DFT results

Ge2Bi2Te5 in P1, triclinic (P1 ordered phase, 44% dissimilar pairs) was studied in PET-OMat-S (machine-learned potential), where its atomic volume equals 34 Å3/atom.
D022-MgAl3 in I4/mmm was studied in PET-OMat-S (machine-learned potential), where its arithmetic mean of the Voigt and Reuss shear moduli equals 30.32 GPa, its VRH Young's modulus equals 78.17 GPa, its C11 equals 97.28 GPa, its C12 equals 42.87 GPa, its C13 equals 43.65 GPa and its C33 equals 101.5 GPa.
Within LDA, carbon diselenide in Cmce, orthorhombic (at p = 4 GPa) is found to have a computed bandgap of 1.1 eV.
Sn2MoS4Se2 in C2/m, monoclinic ((001) biaxial strain, ε∥ = +2%, ε⊥ = 0) was studied in r²SCAN+rVV10, where its average nearest-neighbor distance equals 2.552 Å, its shortest Se–X distance (X in the first shell) equals 2.619 Å and its d_max from Se to its first coordination shell equals 2.699 Å.
ordered Mo2In0.5Al0.5C in P-6m2, hexagonal was studied in optB88-vdW, where its atomic volume equals 14 Å3/atom.
Pt7Co2 in P-31m, trigonal was studied in PET-OMat-S (machine-learned potential), where its E_form equals -0.1 eV/atom.
Within SevenNet-0 (machine-learned potential), CdNi5 in Cmmm is found to have an atomic volume of 12 Å3/atom.
CaPtGa6 in P4/mmm was studied in PBEsol, where its density of states within about 0.2 eV of the Fermi energy equals 0.288 states/eV per atom.
Mo5Ru3Ni2 in Cm (at 2.5 GPa) was studied in PBEsol, where its atomic volume equals 14 Å3/atom.
Within AM05, ZrNi2In5 in I4/mmm (+1.5% biaxial strain in the (001) plane) is found to have a density of states within about 0.2 eV of the Fermi energy of 0.382 states/eV per atom, an E(ε) − E(0) of 4.507 meV per atom and a mean in-plane stress σ∥ (positive = tensile) of 2.297 GPa.
Within HSE06, Pb5Bi2O2 in P4/mmm is found to have a computed bandgap of 0.0 eV.
Within SCAN, Al2Ir in Fm-3m, cubic (under uniaxial strain of +1% in the [111] direction) is found to have an atomic volume of 16 Å3/atom.
Ni2PdPtMn2 in P4/mmm, tetragonal (at p = 4 GPa) was studied in LDA, where its density of states within about 0.2 eV of the Fermi energy equals 1.383 states/eV per atom, its degree of spin polarisation around EF equals 14.44 %, its highest spin moment of any atom equals 3.067 Bohr magnetons and its M_orb for the most magnetic atomic species equals 0.015 Bohr magnetons.
CuRu2Zr3 in Cmmm, orthorhombic was studied in PET-OMat-S (machine-learned potential), where its minimum optical phonon frequency ω_min at the Γ point (imaginary modes negative) equals 62.90 1/cm.
SrPdH6 in R-3m was studied in MACE-MPA-0+D3(BJ) (machine-learned potential), where its C44 equals 28.40 GPa, its νH equals 0.260, its polycrystalline longitudinal sound velocity equals 4.383 km s⁻¹, its polycrystalline transverse sound velocity equals 2.495 km s⁻¹ and its Debye temperature from elastic constants equals 384.9 K.
Within PBEsol, MgCdHgTe3 in C2221 (remark: doubtful) is found to have a ⟨ε∞⟩ of 9.603 and a polarization-averaged long-wavelength refractive index of 3.099.
Within PBEsol, Ag4CuAuNb2Te8 in I-4m2 (at 4.5 GPa) is found to have a computed minimum vertical band gap of 1.097 eV.
Al2ScB6 in P6/mmm, hexagonal was studied in r2SCAN, where its density of states within about 0.2 eV of the Fermi energy equals 0.173 states/eV per atom.
antiperovskite PbSc3B was studied in PET-OMat-S (machine-learned potential), where its atomic volume equals 21 Å3/atom. Measurements on it find a volume of 19.75 Å³/atom (diffraction).
C4H5BrClN3 in P-1, triclinic (under biaxial strain of +4.5% in the (001) plane) was studied in PET-OMAD-S+D3(BJ) (machine-learned potential), where its E(ε) − E(0) equals 4.040 meV per atom and its mean in-plane stress σ∥ (positive = tensile) equals 1.001 GPa.
Within LDA, InNiMg5 in P4/mmm, tetragonal (under biaxial strain of +1.5% in the (001) plane) is found to have a density of states within about 0.2 eV of the Fermi energy of 0.400 states/eV per atom.
Sb2S2Se in Immm, orthorhombic was studied in PET-OMat-S (machine-learned potential), where its minimum optical phonon frequency ω_min at the Γ point (imaginary modes negative) equals -97.64 1/cm.
Zr2Sn3S2Se8 in P3m1 was studied in LC-ωPBE, where its computed bandgap equals 5.8 eV.
RbTl2AsF6 in Fm-3m, cubic (fixed Cs2RbAsF6 cell) was studied in r2SCAN, where its onset energy of strong light absorption (abs. coeff. 10/μm) equals 5.577 eV, its reflectance R at λ = 589 nm equals 7.968 %, its real refractive index (589 nm) equals 1.787, its extinction coefficient at 589 nm equals 0.000, its real refractive index (193 nm) equals 1.777 and its extinction coefficient at 193 nm equals 1.125.